DFT results

compound, symmetry, system, theory, remark, result, measured
C3H6N8, P-1, under 2 GPa pressure, rVV10, doubtful: the cell isn't fully relaxed, mean atomic volume 7.9 Å³ per atom, "C3H6N8 (P-1) at ambient pressure: volume 8.57 Å³/atom (150 K, diffraction)"
BaAg2HfTeS2Se, P1, -, EV93, doubtful, hole effective mass mh* harmonically averaged over directions 0.783 mₑ, -